DFT results

When CO2 (alpha-CO2 (cubic), Pa-3) is measured, the highest zone-centre phonon is 2344 cm⁻¹ (film, 65 K, infrared transmission spectroscopy). When hexagonal CO₂ (P6₂22) is calculated with r²SCAN+D3(BJ) (remark: without LO-TO splitting), the highest-frequency Γ mode without LO–TO splitting is 1267 cm⁻¹. We ran GGA-PBE on tetragonal ScCdInC₂ (P4̄m2) and found that its calculated density is 5.602 g/cm³, its average distance from each atom to its closest neighbor is 2.368 angstrom, its a is 3.973 angstrom, its c-axis length is 5.562 angstrom and its average distance from the Cd site to its 4 nearest neighbors is 2.327 angstrom. When ZrTi3O8 (P-4m2) (-3.6% biaxial strain in the (110) plane, other dimensions held) is calculated with GLLB-SC, the calculated minimum direct band gap is 4.368 eV. When HfSnS4 (P-3m1) is calculated with GLLB-SC, the calculated band gap is 1.89 eV. When hexagonal B₂NP (P6̄m2) (pressure: 4 GPa) is calculated with GFN1-xTB (tight binding) (remark: doubtful: it relaxed to a cell whose proportions differ from the given one's by over 8%), the average volume per atom is 11.6 A^3/atom. When cubic MnFe (Pm3̄m) is calculated with MEAM (force field), the polycrystalline P-wave velocity is 5.742 km/s, the isotropic aggregate V_S is 3.090 km/s and the Debye temperature (elastic) is 448.4 K. When a nanosheet of ZrSn₃S₈ (under an in-plane biaxial strain of +1.2%) is calculated with GGA-PBEsol, the harmonic average of the effective mass of holes over crystal directions is 0.366 mₑ, the strain energy E_s is 2.827 meV per atom and the average in-plane stress (tensile positive) is 0.987 N/m. When Zn2In2S5 (hexagonal) is measured, the optical gap is 2.5 eV (300 K, fundamental absorption edge). When Zn2In2S5 (P-3m1) is calculated with HSE, the calculated band gap is 1.04 eV. When Cu2PbPAs (P4mm) (at 2 GPa) is calculated with GGA-PBE, the calculated band gap is 0.00 eV. We ran HSE06@PBE on cubic PbZrO3 (Pm-3m) and found that its calculated minimum direct band gap is 3.496 eV. We ran PET-OMat-S (machine-learned potential) on monoclinic RbFeTe₂ (C2/c) and found that its bulk modulus K is 12 GPa. We ran LDA on Ag3Zn3InSn (Pm) and found that its calculated band gap is 0.00 eV. When tetragonal TaZr₂NbO₈ (P4̄m2) is calculated with PET-OMat-S (machine-learned potential), the average volume per atom is 11.2 A^3/atom. We ran SevenNet-l3i5 (machine-learned potential) on hexagonal Na₃Sb (under biaxial strain of +2.4% in the (112̄0) plane) (remark: without LO-TO splitting) and found that its highest-frequency Γ mode without LO–TO splitting is 176 cm⁻¹. We ran MACE-MPA-0 (machine-learned potential) on rhombohedral Ag₂BiAsO₆ (R3) (remark: doubtful: it relaxed to a cell whose proportions differ from the given one's by over 8%) and found that its E_f is -0.87 eV atom⁻¹. When tetragonal ScTaO₄ (P4̄m2) is calculated with SevenNet-l3i5+D3(BJ) (machine-learned potential) (remark: without LO-TO splitting), the highest-frequency Γ mode without LO–TO splitting is 687 cm⁻¹.